Simulation summary

Q: What does GGA-PBEsol give for Ba2SnTiO6 in P4/mmm (+1% biaxial strain in the (110) plane, other dimensions held)?
A: The mean distance to the nearest neighbour is 2.174 Å, the shortest distance from Ba to its first shell of neighbours is 2.835 Å and the longest distance from Ba to its first shell of neighbours is 2.932 Å.

Task: estimate the r²SCAN result for trigonal MgCo₆Si₄Ge₂ in No. 156 (under biaxial strain of +2% in the (0001) plane).
Answer: volume 12.4 Å³/atom

Task: estimate the PET-MAD-S 1.6 (machine-learned potential) result for orthorhombic WTi₃Si₄ in No. 25 (remark: without LO-TO splitting).
Answer: top optical phonon 430 cm-1

Q: What does PBE+D3 give for a sheet of Bi3SbTe6?
A: The hole mass (harmonic mean over directions) is 0.445 m_e.

Q: What does LAK give for trigonal TaVCrC in No. 164 (at 6 gigapascals)?
A: The density of states within about 0.2 eV of the Fermi level is 0.526 states/eV per atom.

Q: What does GGA-PBEsol give for tetragonal Sr₂ScTaO₆ in No. 123 (remark: doubtful: it includes the strain energy of another functional's geometry)?
A: The energy of formation is -3.38 eV/atom.

Q: What does GFN1-xTB (tight binding) give for trigonal In₃Ga₃P₅As in No. 156 (+4.5% [11̄00]/[0001] shear strain)?
A: The energy relative to the unstrained cell is 3.119 meV/atom and the shear stress is 0.901 GPa.

In the lab, Fe (Im-3m) at ambient pressure shows a volume of 11.78 Å³/atom (diffraction).
Task: estimate the EAM (force field) result for ferrite (iron) (at 2 gigapascals).
Answer: volume 11.6 Å³/atom

Q: What does SevenNet-l3i5 (machine-learned potential) give for trigonal Rb₂ZnCuCl₆ in No. 164?
A: The volume is 26.4 Å³/atom.

Q: What does r2SCAN+rVV10 give for RbSr3AsSe2 in P4/mmm (remark: doubtful: it includes the strain energy of another functional's geometry)?
A: The energy of formation is -1.52 eV/atom.

Q: What does r²SCAN give for tetragonal Zn₅Se₄Te in No. 119?
A: The calculated smallest direct gap is 1.437 eV.

Q: What does PBE+U give for Sr2Co2O5 in Cc?
A: The lattice constant a is 16.79 Å, the lattice constant b is 5.648 Å, the lattice constant c is 5.500 Å and the β of the conventional cell is 108.9 °.